* Rb₂HfCl₂I₄ [C2/m, No. 12], +0.5% uniaxial strain along [100]: r²SCAN (remark: without LO-TO splitting) highest zone-center phonon frequency 291 cm-1
* Nb₅VIn₂ [I4/mmm, No. 139]: HSE volume 18 Å³/atom
* BSCl [P2₁/m, No. 11]: DD-PBE0 calculated smallest direct gap 4.464 eV
* ZrSi₂ [Cmcm, No. 63], at 12 GPa: PET-OMat-S (machine-learned potential) (remark: without LO-TO splitting) highest zone-center phonon frequency 466 cm-1
* PtBiTe [Pmn21], +2.4% uniaxial strain along [001]: PET-OMAD-S (machine-learned potential) volume 26 Å³/atom
* CaIrGa3 [I4mm]: SG4 volume 19 Å³/atom
* cotunnite-type CaF₂: r²SCAN calculated smallest direct gap 8.667 eV; vs lab value: CaF2 (Fm-3m): smallest direct gap = 12.1 eV (far-UV reflectance)
* TaRuRhCu [Pmmm, No. 47]: TM density of states within about 0.2 eV of the Fermi level 0.922 states/eV per atom, mean Fermi velocity 2.702 10⁵ m/s
* ordered LaSb₀.₂₅As₀.₇₅ [Pm3̄m, No. 221]: SCAN (remark: doubtful: it includes the strain energy of another functional's geometry) formation energy -1.6 eV/atom
* BiRhI₆ [C2, No. 5]: LDA mean electron effective mass 0.84 m_e
* La₃ScS₄ [Cmmm, No. 65]: GGA-PBEsol formation energy -2.1 eV/atom
* GaAl₅P₅As [Cm, No. 8], at 2 GPa: r²SCAN lattice constant a 16.83 Å, lattice constant b 3.869 Å, lattice constant c 7.738 Å, density 2.942 g/cm³, mean distance to the nearest neighbour 2.358 Å, shortest distance from Al to its first shell of neighbours 2.349 Å
* Ta₂Co₃Ru₃ [Fmmm, No. 69]: SevenNet-0 (machine-learned potential) volume 14 Å³/atom
* ordered Sr₀.₅Ca₀.₅SbO₂Cl [Amm2, No. 38]: HISS+SOC mean electron effective mass 0.71 m_e
* wurtzite CdS, +1% uniaxial strain along [0001]: r²SCAN energy relative to the unstrained cell 0.427 meV/atom, uniaxial stress, positive in tension 0.653 GPa
* LaTaO₄ [I4₁/amd, No. 141]: r²SCAN mean lattice thermal conductivity at 300 K 5.495 W/(m K), lattice thermal conductivity across the c axis at 300 K 4.771 W/(m K), lattice thermal conductivity along the c axis at 300 K 6.944 W/(m K), mean lattice thermal conductivity at 300 K with a single isotope of each element 5.498 W/(m K)
* Rb₂HgBr₃Cl [Cm, No. 8]: GGA-PBEsol elastic Debye temperature 124.7 K
* CuAg [P6/mmm]: HSE bulk modulus 79 GPa
* InB₃P₄ [Cm, No. 8]: r²SCAN (remark: without LO-TO splitting) highest zone-center phonon frequency 755 cm-1
* LiBrF₄ [I4̄, No. 82]: AFQMC cohesive energy 2.643 eV/atom
* Ta₂W₂Cu [I4/mmm, No. 139]: GGA-PBEsol formation energy 0.1 eV/atom
* Pb5SSe2Te2 [I4mm]: GGA-PBEsol hole mass (harmonic mean over directions) 0.160 m_e
* Hf3Co2Cu [P4/mmm]: r²SCAN lattice constant a 3.157 Å, lattice constant c 9.488 Å, density 12.59 g/cm³, mean distance to the nearest neighbour 2.725 Å
* HfSn₂S₃Se₃ [P3m1, No. 156]: HSE06+D3(BJ) mean electron effective mass 0.45 m_e